Computed values

We ran PBEsol on BiYLi2Te4 in P2/m, no. 10 and found that its K_0 is 35 GPa.
We ran r2SCAN on AgCuB2S2Se2 in C2, no. 5 (+1.6% equibiaxial strain in (010)) and found that its elastic strain energy is 2.780 meV per atom and its average in-plane stress (tensile positive) is 1.654 GPa.
We ran r2SCAN on AuPd2Sc3 in P4/mmm, no. 123 and found that its ΔH_f is -0.91 eV atom⁻¹.
When ordered Ge0.25Si0.75 in R3m, no. 160 (-0.8% equibiaxial strain in (0001)) is calculated with PBEsol, the elastic strain energy is 1.740 meV per atom and the average in-plane stress (tensile positive) is -1.700 GPa.
We ran PBEsol on Cu2MgSiS4 in I-42m, no. 121 and found that its K_0 is 84 GPa.
We ran DSH on K2AcSbSe4 in P2/m (on the lattice of K2AcSbTe4) and found that its computed energy gap is 1.91 eV.
We ran MACE-MPA-0+D3(BJ) (machine-learned potential) on ordered In0.5Ga0.25Al0.25As0.75P0.25 in Cm, no. 8 (-2% equibiaxial strain in (001)) and found that its cell volume per atom is 24.5 Å³ per atom.
When Al6N5As in P31m is calculated with PBEsol, the computed minimum direct energy gap is 2.768 eV.
We ran BLYP on In3Co2Nb3 in P-62m, no. 189 and found that its computed energy gap is 0.00 eV.
We ran HSEsol on PbZnSnTe3 in Imm2 and found that its computed energy gap is 0.00 eV.
We ran PBEsol on CuAg2SbO4 in P1, no. 1 and found that its crystal density is 6.814 g/cc, its average nearest-neighbor distance ⟨d_NN⟩ is 2.006 Å, its lattice parameter a is 4.978 Å, its cell parameter along the b axis is 5.126 Å, its lattice parameter c is 5.410 Å and its avg. NN distance at the Sb site (4 neighbors) is 1.926 Å.
When β-Ga2Se3 (+1.6% equibiaxial strain in (001)) is calculated with PBEsol, the cell volume per atom is 25.0 Å³ per atom. In experiments on unstrained Ga2Se3 (Cc), the volume is 24.56 Å³/atom (diffraction).
We ran MACE-MPA-0 (machine-learned potential) on MnLaSbO6 in P312, no. 149 (-2% equibiaxial strain in (10-10)) and found that its elastic strain energy is 7.151 meV per atom and its average in-plane stress (tensile positive) is -4.280 GPa.
When NbGaO4 in C2/m, no. 12 ((001) plane strained biaxially by +1.5%, remaining dimensions unchanged) is calculated with r2SCAN, the elastic strain energy is 7.445 meV per atom and the average in-plane stress (tensile positive) is 6.152 GPa.
When GaAgNi2 in I4/mmm, no. 139 is calculated with PBEsol, the density of electronic states g(E) within roughly 0.2 eV on either side of the Fermi level is 0.364 states/eV per atom, the Fermi velocity averaged over the Fermi surface is 6.644 10⁵ m/s, the VRH shear modulus G is 47.90 GPa, the E_VRH is 131.5 GPa, the C11 is 211.7 GPa and the C12 is 147.9 GPa.
When Na2TiTeO6 in R3 is calculated with r2SCAN, the cell volume per atom is 12.4 Å³ per atom.